| crystal | system | method | volume [A^3/atom] | experiment |
|---|---|---|---|---|
| Al1 Sb1 | uniaxial strain ∥ [110]: +3% | PBE+D3 | 30 | unstrained Al1 Sb1 (F-43m): volume = 28.86 Å³/atom (diffraction) |